## CaTiF6 (Fm-3m)
GGA-PBEsol results
atomic volume: 17.4 Å^3/atom
experiment: CaTiF6 (R-3m): volume = 16.99 Å³/atom (diffraction)

## antiperovskite CuMn$_3$N
r2SCAN+rVV10 results
remark: not the ground state
atomic volume: 12.1 Å^3/atom